Calculated properties

CuRh2 (space group P-3m1) by DFT (r2SCAN) (remark: doubtful) -> phonon-limited resistivity at 300 K 6.9 μΩ cm
cubic Sn1 V6 W1 (space group Pm-3) by DFT (r2SCAN) -> phonon-limited resistivity at 300 K 70.3 μΩ cm
hexagonal Al3 Rh1 Sc3 Sn2 (space group P-62m) by DFT (PBEsol) -> phonon-limited resistivity at 300 K 30.6 μΩ cm
hexagonal Ni3 Sn1 (space group P63/mmc) by DFT (PBEsol) -> phonon-limited resistivity at 300 K 10.8 μΩ cm; vs experiment: resistivity 6.5 μΩ cm (single crystal, 300 K, resistivity with current along c)
trigonal Ga2 Hf1 N2 Ti3 (space group P3m1) by DFT (PBEsol) -> phonon-limited resistivity at 300 K 26.2 μΩ cm
tetragonal Ni1 Si1 Zr1 (space group P4/nmm) by DFT (r2SCAN) -> phonon-limited resistivity at 300 K 26.9 μΩ cm
tetragonal Ag1 Au1 In1 Pd1 (space group P42/mmc) by DFT (PBEsol) -> phonon-limited resistivity at 300 K 7.6 μΩ cm
cubic Ag1 Mg1 Pd1 Zr1 (space group F-43m) by DFT (r2SCAN) -> phonon-limited resistivity at 300 K 38.8 μΩ cm
V (space group Im-3m) by DFT (PBEsol) -> phonon-limited resistivity at 300 K 24.2 μΩ cm; vs experiment: resistivity 19.9 μΩ cm (295 K, ideal, residual resistivity subtracted)
HfScB4 (space group P6/mmm), 2 + 2 superlattice by DFT (r2SCAN) -> phonon-limited resistivity at 300 K 11.7 μΩ cm
cubic Cd1 Cu1 Sb1 (space group F-43m) by DFT (r2SCAN) -> phonon-limited resistivity at 300 K 15.4 μΩ cm
hexagonal As1 C2 P1 Ti4 (space group P-6m2), in the Ti4C2SbP lattice by DFT (r2SCAN) -> phonon-limited resistivity at 300 K 80.3 μΩ cm